Task: estimate the r2SCAN+rVV10 result for CsAg2NbSe4 (space group Ama2, No. 40).
Answer: shear modulus 7 GPa and Young's modulus 19 GPa

Q: What does DFT-r2SCAN give for Ag2MgSiSe3S (space group Pc, No. 7)?
A: The shear modulus is 15 GPa and the Young's modulus is 41 GPa.

Task: estimate the r2SCAN+U result for V4O9 (space group Pnma, No. 62).
Answer: shear modulus 47 GPa and Young's modulus 123 GPa

Task: estimate the DFT-r2SCAN result for Ti3MnCo4 (space group R-3m, No. 166).
Answer: shear modulus 98 GPa and Young's modulus 245 GPa

Task: estimate the r2SCAN+rVV10 result for xenotime thulium orthophosphate.
Answer: shear modulus 77 GPa and Young's modulus 202 GPa
When it is measured, the Young's modulus is 162 GPa (polycrystal, 98% dense).

Task: estimate the r2SCAN+rVV10 result for Ca2Sb2Te5 (space group P-3m1).
Answer: shear modulus 21 GPa and Young's modulus 53 GPa

Q: What does r2SCAN+rVV10 give for La3TiO (space group Pm-3m)?
A: The shear modulus is 33 GPa and the Young's modulus is 84 GPa.

Q: What does DFT-r2SCAN give for MgPt3Ga3 (space group Ia-3d, No. 230)?
A: The shear modulus is 60 GPa and the Young's modulus is 159 GPa.

Q: What does r2SCAN+rVV10 give for Hf2Sb3Te (space group Cm, No. 8)?
A: The shear modulus is 52 GPa and the Young's modulus is 129 GPa.

Q: What does DFT-r2SCAN give for Cs3MnH5 (space group I4/mcm)?
A: The shear modulus is 8 GPa and the Young's modulus is 21 GPa.

Q: What does DFT-r2SCAN give for GdGa (space group Cmcm, No. 63)?
A: The shear modulus is 41 GPa and the Young's modulus is 101 GPa.

Q: What does DFT-r2SCAN give for TiAl3-type TaNi3?
A: The shear modulus is 105 GPa and the Young's modulus is 274 GPa.

Task: estimate the DFT-r2SCAN result for Ca12Be17O29 (space group F-43m, No. 216).
Answer: shear modulus 66 GPa and Young's modulus 166 GPa

Q: What does DFT-r2SCAN give for L21 Co2FeAl?
A: The shear modulus is 120 GPa and the Young's modulus is 302 GPa.

Task: estimate the DFT-r2SCAN result for hafnium dodecaboride (space group Fm-3m, No. 225).
Answer: shear modulus 215 GPa and Young's modulus 497 GPa

Task: estimate the r2SCAN+rVV10 result for Sc5Se8 (space group C2/m, No. 12).
Answer: shear modulus 23 GPa and Young's modulus 60 GPa

Task: estimate the DFT-r2SCAN result for scandium arsenate (space group I4_1/a, No. 88).
Answer: shear modulus 82 GPa and Young's modulus 214 GPa

Q: What does r2SCAN+D4 give for SbTe (space group P-3m1, No. 164)?
A: The shear modulus is 20 GPa and the Young's modulus is 49 GPa.

Q: What does r2SCAN+rVV10 give for Ru2SeS3 (space group R-3, No. 148)?
A: The shear modulus is 122 GPa and the Young's modulus is 299 GPa.

Task: estimate the r2SCAN+U result for CuMg30MnO32 (space group P4/mmm, No. 123).
Answer: shear modulus 115 GPa and Young's modulus 280 GPa

Task: estimate the DFT-r2SCAN result for Zr2N (space group P4_2/mnm, No. 136).
Answer: shear modulus 77 GPa and Young's modulus 202 GPa

Q: What does DFT-r2SCAN give for Ti6ON2 (space group Pnnm, No. 58)?
A: The shear modulus is 117 GPa and the Young's modulus is 295 GPa.

Q: What does DFT-r2SCAN give for PbLa4Se3 (space group I4/mmm, No. 139)?
A: The shear modulus is 35 GPa and the Young's modulus is 89 GPa.

Q: What does DFT-r2SCAN give for Li2BaPt (space group R3m, No. 160)?
A: The shear modulus is 14 GPa and the Young's modulus is 37 GPa.

Q: What does r2SCAN+rVV10 give for kesterite-type copper zinc tin sulfide?
A: The shear modulus is 32 GPa and the Young's modulus is 84 GPa.

Q: What does DFT-r2SCAN give for Ag2ZnSiS4 (space group I-4, No. 82)?
A: The shear modulus is 19 GPa and the Young's modulus is 53 GPa.

Q: What does DFT-r2SCAN give for WSi (space group P2_13, No. 198)?
A: The shear modulus is 141 GPa and the Young's modulus is 356 GPa.

Task: estimate the DFT-r2SCAN result for CeCdTl (space group P6_3/mmc, No. 194).
Answer: shear modulus 35 GPa and Young's modulus 86 GPa

Q: What does DFT-r2SCAN give for L12 FePt3 (space group Pm-3m, No. 221)?
A: The shear modulus is 96 GPa and the Young's modulus is 254 GPa.

Task: estimate the r2SCAN+rVV10 result for Mg2ZrN2 (space group P-3m1, No. 164).
Answer: shear modulus 63 GPa and Young's modulus 161 GPa

Task: estimate the DFT-r2SCAN result for Sr-122 (space group I4/mmm, No. 139).
Answer: shear modulus 33 GPa and Young's modulus 83 GPa

Q: What does DFT-r2SCAN give for FeSiB (space group Cmcm)?
A: The shear modulus is 88 GPa and the Young's modulus is 223 GPa.